First-principles data

Calculations on an arsenic dopant on a selenium site (As(Se)) (next to 3 Pt) in HfPtS₂Se₂ (space group P3m1) (1 in 8) with r²SCAN+D3(BJ) yield an a-axis lattice constant of 3.671 Å, a c-axis length of 11.17 Å, an average distance from the dopant site to its 3 nearest neighbors of 2.445 Å and a per-atom volume change ΔV/V0 of -1.036 %.
With r²SCAN+D3(BJ), we obtain for ordered In₀.₂₅Ga₀.₇₅Se (space group P6₃mc) an a-axis lattice constant of 3.815 Å and a c-axis length of 32.66 Å.
Calculations on Cd3Hg2SeTe4 (space group Cm) with GGA-PBEsol yield an a-axis lattice constant of 7.849 Å, a unit cell dimension b of 4.553 Å, a c-axis length of 18.69 Å, a ρ_calc of 6.666 g/cm^3, an avg. NN distance rNN of 2.758 Å and an average distance from Hg to its 4 nearest neighbors of 2.805 Å.
With r²SCAN, we obtain for an antimony dopant on a scandium site (Sb(Sc)) in ScTe (scandium monotelluride) (space group P6₃/mmc) (1 in 16) an a-axis lattice constant of 4.170 Å, a c-axis length of 13.85 Å, an average distance from the dopant site to its 6 nearest neighbors of 3.081 Å and a per-atom volume change ΔV/V0 of 2.684 %.
Calculations on CdSiN₂ (space group Pna2₁) with HSE yield an a-axis lattice constant of 5.383 Å, a unit cell dimension b of 6.692 Å, a c-axis length of 5.242 Å, a ρ_calc of 5.928 g/cm^3, an avg. NN distance rNN of 1.869 Å and a minimum nearest-neighbour distance of 1.735 Å.
With HSE, we obtain for hafnium iron platinum antimonide (Hf₂FePtSb₂) (space group I4̄2d) an a-axis lattice constant of 6.201 Å, a c-axis length of 12.27 Å, a ρ_calc of 11.99 g/cm^3, an avg. NN distance rNN of 2.637 Å and an average distance from Pt to its 8 nearest neighbors of 2.731 Å.
With r²SCAN, we obtain for YTa₂Ni₉ intermetallic (space group R3̄m) an a-axis lattice constant of 4.772 Å and a c-axis length of 23.32 Å.
Calculations on a tin dopant on an aluminum site (Sn(Al)) in zinc aluminum telluride (Zn₂AlTe₄) (space group P4̄2m) (1 in 4) with r²SCAN yield an a-axis lattice constant of 6.090 Å, a c-axis length of 5.815 Å, an average distance from the dopant site to its 4 nearest neighbors of 2.775 Å and a per-atom volume change ΔV/V0 of 1.410 %.
With r²SCAN+rVV10, we obtain for TlCrO₂Cl₂ (space group Pmm2) an a-axis lattice constant of 3.392 Å, a unit cell dimension b of 3.951 Å and a c-axis length of 8.124 Å.
With r²SCAN, we obtain for a barium dopant on a rubidium site (Ba(Rb)) in Cs₂RbK₂CuSb₂ (space group R3̄m) (1 in 4) an a-axis lattice constant of 6.213 Å, a c-axis length of 28.22 Å, an average distance from the dopant site to its 14 nearest neighbors of 4.017 Å and a per-atom volume change ΔV/V0 of -0.625 %.
Calculations on a phosphorus dopant on a sulfur site (P(S)) (next to 3 Hg and 1 Zn) in HgZn₃S₃Te (space group P3m1) (1 in 12) with r²SCAN yield an a-axis lattice constant of 4.005 Å, a c-axis length of 13.36 Å, an average distance from the dopant site to its 4 nearest neighbors of 2.380 Å and a per-atom volume change ΔV/V0 of -0.505 %.
Calculations on a silicon dopant on a bismuth site (Si(Bi)) in BGO (bismuth germanate) (1 in 8) with HSE yield an a-axis lattice constant of 10.61 Å, an average distance from the dopant site to its 3 nearest neighbors of 1.654 Å and a per-atom volume change ΔV/V0 of 0.344 %.
Calculations on MgPtSn (space group P-62m) with r²SCAN yield an a-axis lattice constant of 7.389 Å, a c-axis length of 3.648 Å, a ρ_calc of 9.765 g/cm^3, an avg. NN distance rNN of 2.766 Å and a minimum nearest-neighbour distance of 2.697 Å.
With r²SCAN, we obtain for Ti3CoS6 (space group R-3) an a-axis lattice constant of 5.852 Å, a c-axis length of 16.70 Å, a ρ_calc of 3.972 g/cm^3, an avg. NN distance rNN of 2.354 Å and a minimum nearest-neighbour distance of 2.325 Å.
Calculations on a sulfur dopant on a selenium site (S(Se)) in Ti₃NSe (space group Cmcm) (1 in 6) with r²SCAN yield an a-axis lattice constant of 3.236 Å, a unit cell dimension b of 10.50 Å, a c-axis length of 7.791 Å, an average distance from the dopant site to its 8 nearest neighbors of 2.556 Å and a per-atom volume change ΔV/V0 of -1.217 %.
With r²SCAN, we obtain for lanthanum indium germanide (La₃In₄Ge) (space group I4/mcm) an a-axis lattice constant of 8.676 Å and a c-axis length of 12.19 Å. Experiment gives La3In4Ge (I4/mcm) a = 8.517, c = 11.902 Å (single crystal, single-crystal X-ray diffraction).